DFT results

orthorhombic CaTiO3 in Pnma, +2% biaxial strain in the (001) plane, other dimensions held by r²SCAN (remark: doubtful) -> hole mass (harmonic mean over directions) 3.054 m_e
YNbO4 in Cmmm, orthorhombic by GW (G0W0@PBE) -> calculated band gap 3.50 eV; vs measured: YNbO4 (monoclinic fergusonite, C2/c): band gap 4.56 eV (powder, 300 K, diffuse reflectance)
Ba2RuNbO6 in P4/mmm, tetragonal by SevenNet-l3i5 (machine-learned potential) -> shear modulus (Hill average) 74.30 GPa, Young's modulus (Hill average) 192.7 GPa, elastic constant C11 283.2 GPa, elastic constant C12 108.5 GPa, elastic constant C13 99.71 GPa, elastic constant C33 245.5 GPa
ScInAl2O6 in R32, rhombohedral, R32 ordering, 100% unlike pairs by PBEsol -> mean electron effective mass 0.36 m_e
ordered Zr0.75Ti0.25Si in Pm, monoclinic, uniaxial strain ε = -3% along [010] by PBEsol -> volume 16.4 Å³/atom
TiGeO4 in F-43m, cubic by r²SCAN (remark: doubtful: two programs disagree under PBEsol) -> mean distance to the nearest neighbour 1.746 Å
TaWMo2P4 in Pmm2, orthorhombic by vdW-DF-cx -> density of states within about 0.2 eV of the Fermi level 0.434 states/eV per atom
ordered Pb3Hg0.5Zn0.5Se4 in P2/m, monoclinic, (001) in-plane biaxial strain of +2.4%, no out-of-plane cell relaxation by PBE -> mean electron effective mass 0.20 m_e
Fe2RhCo in Cmmm, orthorhombic, (100) in-plane biaxial strain of +1.5%, no out-of-plane cell relaxation by PBE -> net magnetic moment 2.16 μB/atom
Y2Sc5N7 in Immm by MACE-MPA-0 (machine-learned potential) (remark: without LO-TO splitting) -> highest zone-center phonon frequency 608 cm-1
ordered Ga0.5Al1.5BAs3 in Cm, monoclinic, (001)-plane biaxial strain: -1.5% by PBE -> lattice constant a 14.15 Å, lattice constant b 3.737 Å, lattice constant c 9.246 Å, density 4.371 g/cm³, mean distance to the nearest neighbour 2.249 Å, shortest distance from Al to its first shell of neighbours 2.398 Å
ordered Ba0.25Sr0.75F2 in R-3m, rhombohedral by PBEsol -> lattice constant a 4.155 Å, lattice constant c 40.67 Å, density 4.522 g/cm³, mean distance to the nearest neighbour 2.499 Å, shortest distance from Sr to its first shell of neighbours 2.475 Å, longest distance from Sr to its first shell of neighbours 2.530 Å
CsFeTiO4 in Imm2, orthorhombic by r²SCAN -> largest spin moment on one atom 3.940 μB
BaSnTi2O7 in Imma, orthorhombic by r²SCAN -> hole mass (harmonic mean over directions) 0.660 m_e
wurtzite BAs in P6_3mc, hexagonal, (0001)-plane biaxial strain: -2% by HSE06@PBE -> calculated smallest direct gap 3.396 eV; vs measured: unstrained BAs (F-43m): smallest direct gap 4.12 eV (298 K, ellipsometry)
Li2Al4PtNi in R-3m, rhombohedral by PET-OMat-S (machine-learned potential) -> lowest optical phonon at the zone centre (negative if imaginary) 99.37 cm⁻¹
Ta4WC5 in R-3m, rhombohedral by PBE -> formation energy -0.48 eV/atom
Mo4Ag in Fmmm, orthorhombic by EAM (force field) -> shear modulus (Hill average) 87.36 GPa, Young's modulus (Hill average) 228.4 GPa
ordered Ge0.375Si0.625 in Amm2, orthorhombic by PBE -> hole mass (harmonic mean over directions) 0.154 m_e
rock salt RbCl by PBE+D3(BJ) -> Poisson's ratio (Hill average) 0.287, longitudinal speed of sound in a polycrystal 3.128 km/s, transverse speed of sound in a polycrystal 1.709 km/s, elastic Debye temperature 172.3 K; vs measured: Poisson's ratio 0.297 (isotropic average of measured elastic constants), longitudinal speed of sound 3.074 km/s (rock salt, 298 K, Hill average of single-crystal elastic constants, ultrasonic pulse), transverse speed of sound 1.643 km/s (rock salt, 295 K, Hill average from single-crystal stiffnesses, ultrasonic pulse), Debye temperature 168 K (NaCl type, calorimetric)
MnFePdNi5 in P4/mmm, tetragonal by r2SCAN+rVV10 -> density of states within about 0.2 eV of the Fermi level 0.487 states/eV per atom, spin polarisation near the Fermi level -41.19 %, largest spin moment on one atom 3.638 μB
Al2GaP2As in P3m1, trigonal, (10-10) in-plane biaxial strain of +3%, no out-of-plane cell relaxation by GW (G0W0@PBE) -> calculated smallest direct gap 1.528 eV
ScAl5N6 in P3m1, trigonal by PET-OMat-S (machine-learned potential) -> bulk modulus 178 GPa
InAgO in Cmme by PBE -> volume 20.5 Å³/atom